Simulation summary

Task: estimate the DFT (PBEsol) result for WMo (Pmmm, #47) (-3% biaxial strain parallel to (100)).
Answer: density of states within about 0.2 eV of the Fermi level 0.575 states/eV per atom, energy relative to the unstrained cell 54.06 meV/atom and mean in-plane stress, positive in tension -18.76 GPa

Task: estimate the DFT (PBEsol) result for LuGaO₃ (P6₃/mmc, #194) (+1% biaxial strain parallel to (0001)).
Answer: lowest optical phonon at the zone centre (negative if imaginary) 62.63 cm⁻¹

Task: estimate the RPBE result for NaI (Fm-3m).
Answer: computed smallest direct gap 3.708 eV
In the lab, NaI (Fm-3m) shows a band gap of 5.9 eV (300 K, Tl-activated scintillator).

Q: What does HSE06@PBE give for a sheet of YLuCl6 (+3% biaxial strain in its plane)?
A: The computed band gap is 6.94 eV.

Task: estimate the DFT (PBEsol) result for C36 TiCo₂ (P6₃/mmc, #194).
Answer: net magnetic moment 0.17 μB/atom

Q: What does HSE06@PBE give for coesite (SiO2) (C2/c) (-3% biaxial strain in the (001) plane)?
A: The computed band gap is 7.81 eV.
Experiment gives unstrained SiO2 (phase not stated) a band gap of 9.0 eV (indirect).

Task: estimate the DFT (r2SCAN) result for Nb2CO (P3m1).
Answer: density of states within about 0.2 eV of the Fermi level 0.234 states/eV per atom and mean Fermi velocity 2.835 10⁵ m/s

Task: estimate the DFT (LDA) result for BaLaTi₂O₆ (Fm-3m, #225) (applied [001]–[110] shear of +3.38%).
Answer: mean distance to the nearest neighbour 2.106 Å, shortest distance from La to its first shell of neighbours 2.727 Å and longest distance from La to its first shell of neighbours 2.793 Å

Q: What does PET-MAD-S 1.6 (machine-learned potential) give for KScZn₂F₈ (Cm, #8)?
A: The lowest optical phonon at the zone centre (negative if imaginary) is -103.9 cm⁻¹.

Task: estimate the revPBE result for AgInAu₂Sn (P3m1, #156).
Answer: density of states within about 0.2 eV of the Fermi level 0.356 states/eV per atom

Q: What does PBE0@PBE give for CsHgSbSe₃ (Cmc2₁, #36) (+1% biaxial strain parallel to (100))?
A: The computed smallest direct gap is 2.415 eV.
In experiments on unstrained CsHgSbSe3 (Cmcm), the band gap is 1.6 eV (powder, diffuse reflectance).

Q: What does DFT (PBEsol) give for Cs₂Rb₂NBr (Pm, #6) (at the lattice parameters of Cs₂Rb₂NCl)?
A: The mean distance to the nearest neighbour is 2.909 Å and the mean distance from the Br site to its first shell of neighbours is 3.448 Å.

Q: What does DFT (r2SCAN) give for CrZrO₃ (Pnma, #62) (remark: not the ground state)?
A: The computed band gap is 0.64 eV.

Task: estimate the r2SCAN+rVV10 result for a nanosheet of TaMoSe₄.
Answer: work function 5.62 eV

Q: What does DFT (PBE) give for 3R-InCuO₂?
A: The density is 6.137 g/cm³, the mean distance to the nearest neighbour is 1.938 Å, the lattice constant a is 3.360 Å, the lattice constant c is 17.47 Å and the mean distance from the In site to its 6 nearest neighbours is 2.213 Å.
Experiment gives it a = 3.29, c = 17.39 Å (3-layer polytype, powder).

Q: What does DFT (PBE) give for Mo₃CoB₃ (Cmcm, #63)?
A: The largest spin moment on one atom is 0.000 μB.

Q: What does DFT (r2SCAN) give for Cr₅B₂Si (I4/mcm, #140)?
A: The volume is 9.9 Å³/atom.

Task: estimate the DFT (r2SCAN) result for scandium aluminate (R3c, #161).
Answer: lattice constant a 5.068 Å, lattice constant c 13.16 Å, density 4.082 g/cm³, mean distance to the nearest neighbour 1.910 Å, shortest distance from Al to its first shell of neighbours 1.872 Å and longest distance from Al to its first shell of neighbours 1.969 Å
In the lab, ScAlO3 (perovskite, Pnma) shows a density of 4.28 g/cm³.

Task: estimate the DFT (LDA) result for HfZrMoN₃ (P3m1, #156).
Answer: density of states within about 0.4 eV of the Fermi level 0.417 states/eV per atom

Q: What does MACE-MPA-0 (machine-learned potential) give for titanium orthosilicate (P2, #3) (+3% biaxial strain parallel to (100), zero out-of-plane strain)?
A: The energy relative to the unstrained cell is 4.748 meV/atom and the mean in-plane stress, positive in tension is 1.646 GPa.

Task: estimate the DFT (PBE) result for PrPdInO₄ (I4mm, #107).
Answer: density of states within about 0.2 eV of the Fermi level 0.626 states/eV per atom, spin polarisation near the Fermi level 86.68 % and largest spin moment on one atom 1.667 μB

Task: estimate the HSE06@PBE result for HgIn2Se4 (I-4).
Answer: computed band gap 1.31 eV
As measured, it has a band gap of 1.58 eV (experimental column of Table 2).

Q: What does PBE0 give for Sc₄GaN₅ (R-3m, #166)?
A: The computed smallest direct gap is 3.178 eV.

Q: What does r2SCAN+rVV10 give for W₂SSe₃ (P3m1, #156) (uniaxially strained by +1.5% along [1-100], zero transverse strain)?
A: The energy relative to the unstrained cell is 2.860 meV/atom and the uniaxial stress, positive in tension is 3.087 GPa.

Task: estimate the DFT (PBEsol) result for tungsten phosphide (Pnma, #62) (at the lattice parameters of FeP).
Answer: density of states within about 0.2 eV of the Fermi level 0.313 states/eV per atom

Q: What does DFT (PBEsol) give for Sc3In3GaN7 (R3m) (+0.75% biaxial strain in the (0001) plane)?
A: The volume is 11.7 Å³/atom.

Task: estimate the SevenNet-l3i5 (machine-learned potential) result for Zr3Ge3N8 (R3) (+0.8% biaxial strain in the (0001) plane) (remark: doubtful: it relaxed to a cell whose proportions differ from the given one's by over 8%).
Answer: energy relative to the unstrained cell 1.209 meV/atom and mean in-plane stress, positive in tension 1.837 GPa

Q: What does DFT (r2SCAN) give for ThPb₂ (P4/nmm, #129)?
A: The elastic constant C33 is 103.7 GPa, the elastic constant C44 is 2.77 GPa and the Poisson's ratio (Hill average) is 0.386.

Task: estimate the DFT (PBE) result for MnCoTe₂ (P-3m1, #164).
Answer: largest spin moment on one atom 3.544 μB

Q: What does PET-OMat-S (machine-learned potential) give for Pt₃NiGe₂Si₂ (Pm, #6) (ε_[001] = -2.4%, uniaxial)?
A: The energy relative to the unstrained cell is 3.449 meV/atom and the uniaxial stress, positive in tension is -3.072 GPa.

Q: What does DFT (r2SCAN) give for Ga2AlAs2Sb (Imm2) (+1.5% uniaxial strain along [100])?
A: The computed smallest direct gap is 0.780 eV.

Task: estimate the DFT (PBE) result for WMoO6 (P4/mmm) (at 6 GPa).
Answer: change in volume -2.538 %